Formula; Symmetry; Case; experiment; Theory; Remark; Result
HfZr3O8; Amm2; -; -; PET-OMat-S (machine-learned potential); -; volume 11.5 Å³ per atom
TlBiSe2 (thallium bismuth selenide); R-3m; -; -; SevenNet-l3i5 (machine-learned potential); -; volume 30.8 Å³ per atom
NiO; R-3m; -; a = 4.18 Å (NaCl type, rhombohedrally distorted), density 6.79 g/cm³ (trigonal, 296 K, X-ray density); GGA-PBEsol; -; "lattice constant a 2.923 Å; lattice constant c 7.091 Å; density 7.093 g/cm³; mean distance to the nearest neighbour 2.060 Å"
In2PbP2; Cmcm; +0.8% strain applied along the [100] axis; -; GGA-PBEsol; -; "energy relative to the unstrained cell 0.515 meV/atom; uniaxial stress, positive in tension 0.950 GPa"
Fe2Co3Ni3; Fmmm; -3% uniaxial strain along [010]; -; PET-OMat-S (machine-learned potential); -; "energy relative to the unstrained cell 3.317 meV/atom; uniaxial stress, positive in tension -3.076 GPa"
Nb (niobium metal); -; -; -; GGA-PBE; -; "density of states within about 0.2 eV of the Fermi level 1.556 states/eV per atom; mean Fermi velocity 5.489 10⁵ m/s"
Nb3MoS7Se; P3m1; (0001) in-plane biaxial strain of +0.5%; -; PBE+D3(BJ); doubtful; density of states within about 0.4 eV of the Fermi level 0.538 states/eV per atom
BaPbSn2O6; P4/mmm; -; -; WC; -; computed smallest direct gap 1.457 eV
InGa5N6; Cm; -; -; GGA-PBE; doubtful: it includes the strain energy of another functional's geometry; energy of formation -0.31 eV per atom
Fe8Ni15C6; Fm-3m; -; -; GGA-PBE; -; lattice constant a 10.36 Å
trigonal GST-147; -; (0001) in-plane biaxial strain of +0.5%; -; HSE06@PBE; doubtful: the step to a band edge, which was taken from another method's bands, may not hold here; computed smallest direct gap 0.224 eV
HfZr2O6; P-3m1; P = 2 GPa; -; GGA-PBE; -; hole mass (harmonic mean over directions) 0.717 m_e
GeSi2N4; Cc; -2% strain applied along the [001] axis; -; MACE-MPA-0 (machine-learned potential); -; volume 10.3 Å³ per atom
ZrTi3Si4; P21/m; -; -; r²SCAN; -; computed band gap 0.00 eV
In4TeS3; -; sheet, biaxial strain ε∥ = +2%; -; GGA-PBE; doubtful; ionization potential 5.60 eV
Na4TeO5; P-1; P = 4 GPa; -; GGA-PBE; -; computed band gap 2.17 eV
Mn2Co21B6; Fm-3m; -; -; GGA-PBE; -; lattice constant a 10.41 Å
CoCrS2I2; -; sheet, lattice fixed to that of CoCrS2Br2; -; GGA-PBEsol; -; "density of states within about 0.2 eV of the Fermi level 0.369 states/eV per atom; spin polarisation near the Fermi level 18.84 %; largest spin moment on one atom 2.575 μB"
LuTiO2S; P4/mmm; -; -; LAK; doubtful: it includes the strain energy of another functional's geometry; energy of formation -2.50 eV per atom
NiSi; F-43m; at 12 GPa; NiSi (Pnma): highest zone-centre phonon 398 cm⁻¹ (film, Raman scattering at room temperature); GGA-PBEsol; without LO-TO splitting; top optical phonon 436 cm⁻¹
Sc3Co13B2; P6/mmm; -; -; GGA-PBE; -; largest spin moment on one atom 1.610 μB
InGaAl2O6; Cm; strained +0.75% in shear between [001] and [010]; -; GGA-PBEsol; -; "mean distance to the nearest neighbour 1.861 Å; shortest distance from Al to its first shell of neighbours 1.783 Å; longest distance from Al to its first shell of neighbours 2.098 Å"
GeSSe; P3m1; -; -; r²SCAN+rVV10; -; computed band gap 0.33 eV
BaCa2Sb2; Cmc21; -; -; PET-OMat-S (machine-learned potential); -; energy of formation -1.03 eV per atom